Simulation summary

When orthorhombic chromium(III) vanadate (Cmcm, orthorhombic) (-1.5% uniaxial strain along [001], other dimensions held) is calculated with PBE+U, the largest single-site spin moment (m_max) is 2.815 μB. Experiment gives unstrained CrVO4 (Cmcm) an ordered moment of 2.1 μB (for Cr, 4.2 K).
When cubic SrVO3 (Pm-3m) is calculated with PBE (remark: doubtful), the largest single-site spin moment (m_max) is 0.254 μB.
We ran PBE+U on orthorhombic BaO4V2 (Pca21, orthorhombic) and found that its largest single-site spin moment (m_max) is 1.670 μB.
We ran PBEsol on MnFe2Al (I4/mmm) (+2% biaxial strain in the (100) plane, other dimensions held) and found that its largest single-site spin moment (m_max) is 2.253 μB, its E_strain is 14.28 meV per atom and its mean in-plane stress σ_∥ (positive = tensile) is 10.04 GPa.
When lacunar spinel GaS8V4 (F-43m, cubic) is calculated with PBEsol, the largest single-site spin moment (m_max) is 1.067 μB. In experiments on GaS8V4 (rhombohedral lacunar spinel, R3m), the ordered moment is 0.22 μB (for V, 1.5 K, powder neutron diffraction).
When triclinic cupric tungstate (P-1, triclinic) (+0.5% uniaxial strain along [010]) is calculated with PBE, the largest single-site spin moment (m_max) is 0.610 μB, the E_strain is 0.106 meV per atom and the uniaxial tensile stress (negative in compression) is 0.689 GPa. When unstrained CuWO4 (P-1) is measured, the ordered moment is 0.67 μB (for Cu).
We ran HSE06 on cubic H6LiSrTi (F-43m, cubic) (-2% uniaxial strain along [111]) (remark: doubtful: the cells may be in different spin or electronic states, so their differences needn't come from the stated change) and found that its largest single-site spin moment (m_max) is 0.846 μB.
We ran PBEsol+U on rhombohedral HfNi2O6Ti (R3, rhombohedral) and found that its largest single-site spin moment (m_max) is 1.798 μB.
When cubic CuO4Rh2 (Fd-3m, cubic) (at 9 GPa) is calculated with PBEsol, the largest single-site spin moment (m_max) is 0.215 μB. When CuO4Rh2 (I41/amd) is measured, the ordered moment is 0.56 μB (for Cu, reduced by quantum fluctuations, at 4 K, by neutron diffraction, on a powder).
When WReS2Se2 (P-6m2) (at 6 GPa) is calculated with LDA, the largest single-site spin moment (m_max) is 0.000 μB.
When orthorhombic MoNbO5 (Amm2, orthorhombic) (-1% biaxial strain in the (010) plane) is calculated with PBEsol (remark: doubtful), the largest single-site spin moment (m_max) is 0.524 μB.
When spinel ZnCr2S4 (Fd-3m) is calculated with HSEsol, the largest single-site spin moment (m_max) is 3.107 μB.